Simulation summary

Cl6 Pt1 Tl2 (Fm-3m) was studied in HSE06, where its theoretical energy gap equals 2.74 eV.

Within r2SCAN, Ag5 Sc1 Si1 (P4/mmm) (same cell size and shape as ScPt5Si) is found to have a ρ_ph(300 K) in the ab plane of 11.01 μΩ-cm, a phonon contribution to the c-axis resistivity at 300 K of 14.74 μΩ-cm, a λ_e-ph of 0.371 and an electronic MFP λ_e (T = 300 K) of 7.934 nm.

When unstrained NiTiO3 (trigonal, R-3) is measured, the ordered moment is 2.2 μB (for Ni, 4.2 K). ilmenite-type NiTiO3 ([0001] axis strained by -1.5%, remaining dimensions unchanged) was studied in rVV10+U+SOC (remark: not the ground state), where its maximum spin magnetic moment on a single atom equals 1.762 μB and its largest magnitude of the atomic orbital moment μ_L equals 0.141 μB.

Within PET-OMAD-S+D3(BJ) (machine-learned potential), Al1 In1 Te3 (P2_1/m) (remark: doubtful: it relaxed to a cell whose proportions differ from the given one's by over 8%) is found to have a bulk modulus B of 26 GPa.

Cu1 Ga1 Zr1 (P-6m2) was studied in PBEsol, where its E_form equals -0.50 eV/atom.

Al2 As1 B2 P3 (P3m1) was studied in BEEF-vdW, where its C33 equals 282.9 GPa, its C44 equals 45.17 GPa, its Poisson's ratio (Voigt–Reuss–Hill average) equals 0.238, its hardness (Vickers, empirical estimate) equals 9.261 GPa, its longitudinal acoustic velocity (polycrystalline average) equals 7.677 km/s and its v_t (polycrystal) equals 4.504 km/s.

CaMg2P2 (P-3m1) was studied in PET-MAD-S 1.6 (machine-learned potential), where its bulk modulus B equals 56 GPa.

Within r2SCAN+D3(BJ), Ga2 H6 Sr1 (R3m) (remark: without LO-TO splitting) is found to have a highest-frequency Γ mode without LO–TO splitting of 1882 1/cm.

Within r2SCAN, Cd2 Pb1 S3 (Imm2) (+1.5% [001] uniaxial strain) is found to have a unit cell dimension a of 4.206 Å, a cell parameter along the b axis of 13.17 Å, a cell length c of 6.161 Å, a D_calc of 5.139 g/cm3, a mean nearest-neighbour distance of 2.589 Å and a min. S–1NN distance of 2.538 Å.

Fe2 Zn3 (P-3m1) was studied in MS-PBEl (remark: doubtful: it includes the strain energy of another functional's geometry), where its E_form equals 0.18 eV/atom.

Al1 As2 In2 N1 (I-4m2) was studied in PBEsol, where its bulk modulus B equals 79 GPa.

When PdCu (Pm-3m) at ambient pressure is measured, the volume is 13.34 Å³/atom (diffraction). B2 PdCu (Pm-3m) (pressure: 16 GPa) was studied in HSE06, where its volume per atom equals 12.4 A^3/atom.

ordered AlAs0.2Sb0.8 (R3m) (pressure: 6 GPa) was studied in GAM, where its theoretical lowest direct bandgap equals 0.632 eV.

Within HSE06, TiIrCoAl (F-43m) is found to have a mean density of states in a window of roughly ±0.2 eV centred on E_F of 0.205 states/eV per atom, a spin polarization ratio near the Fermi energy of 100 %, a Voigt–Reuss–Hill shear modulus of 110.4 GPa, a Young's modulus E in the Hill approximation of 279.7 GPa, a C11 of 299.9 GPa and a C12 of 150.5 GPa.

monoclinic NiP2 (C2/c) (biaxially strained by +1.5% in the (010) plane) was studied in r2SCAN, where its wavenumber of the lowest-lying optical phonon at the Brillouin zone centre (negative if imaginary) equals 122.2 1/cm.

Ca3AlN3 (P4/mmm) (+2% uniaxial strain along [001], other dimensions held) was studied in r2SCAN, where its mean density of states in a window of roughly ±0.2 eV centred on E_F equals 0.237 states/eV per atom, its E_strain equals 2.971 meV per atom and its stress along the uniaxial loading direction (positive for tension) equals 2.871 GPa.

Cu3Au-type TiPt3 (pressure: 12 GPa) was studied in LDA, where its mean density of states in a window of roughly ±0.2 eV centred on E_F equals 0.427 states/eV per atom and its ⟨v_F⟩ equals 2.722 10⁵ m/s.

Within r2SCAN, Fe3 Ge1 Zr8 (P422) is found to have a volume per atom of 19.4 A^3/atom.

Al1 Ba2 Mg3 (R-3m) was studied in HSE06, where its E_form equals -0.11 eV/atom.

Within PBEsol, Au1 Ru1 Zn1 Zr1 (I-4m2) (remark: without LO-TO splitting) is found to have a highest-frequency Γ mode without LO–TO splitting of 219 1/cm.

Ag2 B1 Ga1 O4 (I-4) was studied in MACE-MPA-0+D3(BJ) (machine-learned potential), where its C44 equals 30.72 GPa, its Poisson's ratio (Voigt–Reuss–Hill average) equals 0.397, its longitudinal acoustic velocity (polycrystalline average) equals 5.120 km/s, its v_t (polycrystal) equals 2.115 km/s and its θ_D from the mean sound velocity equals 316.5 K.

Sc3PtZn2 (P-3m1) was studied in r2SCAN+D3(BJ)-ATM, where its E_form equals -0.77 eV/atom.

Ba1 Bi1 Ca1 O6 Ta1 (Cm) was studied in HSE06, where its volume per atom equals 14.9 A^3/atom.

Measurements on unstrained WC (P-6m2) find a band gap of 0 eV (a metal, no gap). Within LDA, hexagonal WC (under +6.75% shear between [0001] and [11-20]) is found to have a theoretical energy gap of 0.00 eV.